Simulation summary

monoclinic LaScInN3 (P2/m, monoclinic)
functional: HSE06
calculated band gap: 1.3 eV

trigonal Na2Mg2Si2O7 (P-31m, trigonal)
functional: GGA-PBEsol
bulk modulus: 117 GPa

trigonal TiRuCN (P-3m1, trigonal)
functional: r²SCAN-L
volume: 10 Å³ per atom

rhombohedral CaLaTeSe (R3m, rhombohedral)
functional: PET-OMat-S (machine-learned potential)
energy of formation: -1.8 eV per atom

HfMoSi (Ima2)
functional: r²SCAN
energy of formation: -0.6 eV per atom

orthorhombic AgCu2AsTe4 (Pmn21, orthorhombic)
functional: GGA-PBEsol
energy of formation: 0.0 eV per atom

monoclinic BaGeAs2O8 (C2/m, monoclinic)
functional: HSE06
calculated band gap: 5.1 eV

RaBe2P2 (I4/mmm)
functional: PET-MAD-S 1.6 (machine-learned potential)
volume: 19 Å³ per atom

rhombohedral La2CuAg (R3m, rhombohedral)
functional: GGA-PBEsol
energy of formation: 0.0 eV per atom

orthorhombic CdZn3Se4 (Pmm2, orthorhombic)
functional: Stillinger-Weber (force field)
volume: 24 Å³ per atom

monoclinic AuSn (P21/m, monoclinic)
functional: PET-OMat-S (machine-learned potential)
volume: 23 Å³ per atom
measured: AuSn (P63/mmc): volume = 22.35 Å³/atom (diffraction)

tetragonal Pt2Si (I4/mmm, tetragonal), [110], [001] shear strain component = +3.6%
functional: HSE06
remark: without LO-TO splitting
top optical phonon: 352 cm⁻¹